Compound  Space group  System  Method  Remark  net magnetization [μB/atom]  observed
full-Heusler VCo₂Sn  -  -  PBE  -  0.7  saturation moment per atom 0.3 μB (L2_1)
gadolinium oxide Gd₂O₃  R3̄c  (0001)-oriented surface, 7.5 Å slab  PBEsol  -  2.8  -
K₂ReI₃Cl₃  Fmm2  -  RPBE  -  0.3  -
α-MnTe  P63/mmc  (11-20) surface, 6.3 Å film  PBE  not the ground state  2.1  -
ilmenite NiTiO3  R-3  -  PBEsol  not the ground state  0.4  saturation moment per atom 0.446 μB (in a saturating field, 1.5 K, pulsed-field magnetisation)
NaGdSSe (112̄0)  R3m  8.1 Å slab  PBEsol  -  1.8  -
CeLaTeI2  R3m  sheet, 2 layers  PBE+D3(BJ)  -  0.2  -
GeCr₂SiSe₆  R3  free-standing 2D crystal, 1-layer slab  r2SCAN  -  0.6  -
RhCo intermetallic  P6̄m2  (112̄0)-oriented surface, 5.3 Å slab  PBEsol  -  1.5  -
NiPt intermetallic  -  slab model of the (110) surface, thickness ≈ 12 Å, indexed as {100} in the underlying cubic cell, Fe substituted for the outermost Pt  PBE  -  1.0  -
NbTa2TiO8  P-1  -  PBEsol  -  0.0  -
FeCoP  Pnma  (001) surface, 6.5 Å film  PBEsol  -  0.7  -
iridium tin oxide IrSnO₄  Cmmm  (100)-oriented surface, 10.0 Å slab  PBE  doubtful  0.0  -
tungsten vanadium molybdenum oxide WV₂MoO₁₀  P4̄  -  PBEsol  -  0.1  -
CoCu intermetallic  P6̄m2  (112̄0)-oriented surface, 7.5 Å slab  PBE  -  0.9  -
titanium niobium oxide TiNbO₄  Pnc2  (010)-oriented surface, 7.0 Å slab  r2SCAN  -  0.2  -
FePd intermetallic  R3̄m  -  LDA  -  1.6  FePd (disordered fcc, Fm-3m): saturation moment per atom 1.5 μB (298 K, atomically disordered)
LiCrSSe  R3m  (11-20) surface, 7.2 Å film  vdW-DF-cx  -  0.8  -
MnSn₂ intermetallic  I4/mcm  -  PBE  -  0.7  -
alpha-CuV₂O₆ (100)  P1̄  6.7 Å slab  vdW-DF-C09  doubtful  0.1  -
CoNiBr4  C2/m  sheet, 2 layers  HSEsol  -  0.8  -
vanadium chromium chloride VCrCl₆  -  free-standing 2D crystal  WC  -  0.6  -
CdCl2-type CoCl2  R-3m  sheet, 4 layers  LDA (VWN)  -  1.0  -
β-Mn₂V₂O₇ (110)  C2/m  5.1 Å slab  r2SCAN  -  0.9  -